Computed values

face-centered cubic platinum by PBEsol => volume 15.0 Å³/atom [observed: volume = 15.09 Å³/atom (diffraction)]
wurtzite-derived zinc silicon nitride, (001) in-plane biaxial strain of +0.5% by PBE+D3(BJ)+U => volume 10.0 Å³/atom
AuGaSeTe [I212121] by LDA => volume 26.0 Å³/atom
TaWMo2Se8 [P-6m2], -1.5% biaxial strain in the (11-20) plane by PBE+D3(BJ) => volume 19.7 Å³/atom
Fe4 Ni3 Pt1 [C2/m, #12], (001) in-plane biaxial strain of +1% by PBE => volume 12.1 Å³/atom
Pb7 S4 Se4 Sn1 [Cmmm, #65] by r2SCAN => volume 27.6 Å³/atom
C1 Ge2 O6 [C2, #5] by SevenNet-l3i5+D3(BJ) (machine-learned potential) => volume 11.3 Å³/atom
K1 Na1 O1 [F-43m, #216], at 5 GPa by PET-OMAD-S (machine-learned potential) => volume 16.2 Å³/atom